First-principles data

According to HSE06@PBE, Na2CO3 (space group C2/m, monoclinic) (biaxially strained by +2% in the (010) plane) has a computed minimum direct band gap of 5.907 eV. According to DFT (PBEsol), a sheet of SnSc2Se4 has a computed minimum direct band gap of 0.806 eV. According to HSE06@PBE, TaNbO5 (space group Pm, monoclinic) has a computed minimum direct band gap of 4.222 eV. At the HSE06 hybrid DFT level, YSc4GaN6 (space group P4mm, tetragonal) (P = 9 GPa) shows a computed minimum direct band gap of 0.916 eV. At the r2SCAN meta-GGA level, PbSrHf2O6 (space group Amm2) shows a computed minimum direct band gap of 4.223 eV. At the DFT (PBEsol) level, CdZnSSe (space group P3m1) (-2.25% biaxial strain in the (0001) plane) shows a computed minimum direct band gap of 0.608 eV. When Cd0.5Zn0.5S0.5Se0.5 (wurtzite, P63mc) is measured, the band gap is 2.43 eV (film, 300 K, optical transmission). According to HSE06@PBE, KMgYN2 (space group P-4m2, tetragonal) has a computed minimum direct band gap of 2.613 eV. At the r2SCAN meta-GGA level, ordered Si0.5Ge0.5O2 (space group Cmmm, orthorhombic) shows a computed minimum direct band gap of 3.860 eV. According to DFT-LDA, BaSrZr2O6 (space group Amm2) has a computed minimum direct band gap of 3.423 eV. At the DFT (PBEsol) level, SrFe2ZrO6 (space group R32, rhombohedral) shows a computed minimum direct band gap of 0.906 eV. At the r2SCAN+D3(BJ)-ATM level, WS2 (space group P63/mmc) (+2% biaxial strain in the (0001) plane) shows a computed minimum direct band gap of 1.632 eV. When unstrained WS2 (P63/mmc) is measured, the smallest direct gap is 1.97 eV (spectroscopic ellipsometry). At the HSEsol level, a 2D sheet of ZrSe2 shows a computed minimum direct band gap of 1.825 eV. At the HSE06@PBE level, CaCNSb (space group R3m, rhombohedral) shows a computed minimum direct band gap of 1.373 eV. At the GW (G₀W₀@PBE) level, ordered Ga0.25In0.25Al0.5N (space group P2/m, monoclinic) shows a computed minimum direct band gap of 2.720 eV. According to HSE06@PBE, GaP (P = 4 GPa) has a computed minimum direct band gap of 2.883 eV. In experiments on GaP (zincblende, F-43m) at ambient pressure, the smallest direct gap is 2.89 eV (0 K). At the HSE06 hybrid DFT level, a 2D sheet of InS shows a computed minimum direct band gap of 2.955 eV. According to DFT (PBEsol), 21R-SiC (space group R3m) (-3% uniaxial strain along [1-100], other dimensions held) has a computed minimum direct band gap of 2.764 eV. In experiments on unstrained SiC (3C, F-43m), the smallest direct gap is 6.0 eV (298 K). According to RPBE, InGaAlN3 (space group P3m1, trigonal) has a computed minimum direct band gap of 0.734 eV. According to GW (G₀W₀@PBE), AgAlS2 (space group P3m1, trigonal) (under uniaxial strain of +2% in the [1-100] direction) has a computed minimum direct band gap of 2.925 eV. In the lab, unstrained AgAlS2 (I-42d) shows a band gap of 3.13 eV (single crystal, room-temperature gap). According to DFT-LDA, ZrHfO4 (space group C2/m) has a computed minimum direct band gap of 4.259 eV. According to HSE06 hybrid DFT, ordered Ga0.5In0.5N (space group P3m1, trigonal) has a computed minimum direct band gap of 1.433 eV. When Ga0.5In0.5N (alloy, wurtzite, P63mc) is measured, the band gap is 1.75 eV (film, 295 K, optical absorption). According to HSE06@PBE, KLaZr2O6 (space group Pmm2, orthorhombic) (P = 8 GPa) has a computed minimum direct band gap of 5.288 eV. According to HSE06@PBE, beta-SbO2 (space group C2/c) (-1.5% uniaxial strain along [100]) has a computed minimum direct band gap of 3.407 eV. Measurements on unstrained SbO2 (Pna21) find a band gap of 3.26 eV (powder, UV-vis absorption at room temperature). At the DFT-LDA level, a 2D sheet of ordered W0.5Mo0.5SSe shows a computed minimum direct band gap of 1.476 eV.